First-principles data

When VAu2 (space group Cmcm) is calculated with DFT (PBEsol), the lattice parameter b is 4.794 Å, the unit cell dimension c is 4.794 Å, the crystal density is 15.15 g cm⁻³ and the mean NN distance is 2.764 Å. In the lab, it shows a = 8.482, b = 4.81, c = 4.684 Å (diffraction, on the paper's own axes).

When C5H7N11O6 (space group P-1, no. 2) is calculated with r2SCAN+D3(BJ), the lattice parameter b is 7.147 Å, the unit cell dimension c is 11.82 Å, the crystal density is 1.864 g cm⁻³, the mean NN distance is 1.174 Å, the shortest O nearest-neighbour distance is 1.217 Å and the longest O–neighbour distance in the first coordination sphere is 1.260 Å. Experiment gives it a = 6.843, b = 7.191, c = 12.012 Å (single crystal, 150 K, single-crystal X-ray diffraction, on the paper's own axes).

When CClN (space group Pmmn, no. 59) is calculated with rVV10, the lattice parameter b is 5.411 Å, the unit cell dimension c is 5.629 Å, the crystal density is 1.771 g cm⁻³ and the mean NN distance is 1.321 Å. As measured, it has a = 3.977, b = 5.684, c = 5.74 Å (diffraction, on the paper's own axes).

We ran r2SCAN+D3(BJ) on C34H42N6NiS4 (space group P-1) (at 3 GPa) (remark: doubtful: two programs disagree under rVV10) and found that its lattice parameter b is 7.999 Å.

We ran r2SCAN+D3(BJ) on C26H10F4S4 (space group P21/c) and found that its lattice parameter b is 12.39 Å, its unit cell dimension c is 21.24 Å, its crystal density is 1.768 g cm⁻³, its mean NN distance is 1.271 Å, its lattice parameter β (conventional cell) is 98.39 ° and its shortest S nearest-neighbour distance is 1.705 Å.

When C6H11F6N2P (space group P21/c, no. 14) is calculated with r2SCAN+D3(BJ) (remark: doubtful: two programs disagree under rVV10), the lattice parameter b is 8.654 Å. As measured, it has a = 8.757, b = 9.343, c = 13.701 Å (single crystal, 295 K, single-crystal X-ray diffraction, on the paper's own axes).

We ran r2SCAN+D3(BJ) on naphthalene (C10H8) and found that its lattice parameter b is 5.871 Å, its unit cell dimension c is 7.978 Å, its crystal density is 1.291 g cm⁻³, its mean NN distance is 1.120 Å and its lattice parameter β (conventional cell) is 114.3 °. In the lab, it shows b = 5.933 Å (5 K, diffraction, on the paper's own axes).

When C16H12N8O2 (space group P-1) is calculated with r2SCAN+D3(BJ) (remark: doubtful: two programs disagree under rVV10), the lattice parameter b is 7.520 Å.